Simulation summary

- CS2 (carbon disulfide) (Pnma): r²SCAN0 calculated direct band gap 5.220 eV
- W2SSeTe2 (P3m1): HSE06+D3(BJ) calculated direct band gap 1.508 eV
- C14H4S12 (P-1), at 6 GPa: TASK calculated direct band gap 0.901 eV
- Zn5In2Se8 (I-4m2): GAM calculated direct band gap 1.108 eV
- TiCl2 (Fmm2): HSE06+D3 calculated direct band gap 1.632 eV
- C8H6N2O2S4 (P-1): HSEsol calculated direct band gap 1.994 eV, directionally averaged hole effective mass (harmonic mean) 0.860 m_0
- Sr4Al2Ge2AsP (Pm): r²SCANh calculated direct band gap 1.302 eV, median optical excitation energy 3.241 eV
- BaF2 (barium fluoride) (P4/nmm): HISS calculated direct band gap 9.436 eV; vs experiment: BaF2 (Fm-3m): smallest direct gap = 11.0 eV (far-UV reflectance)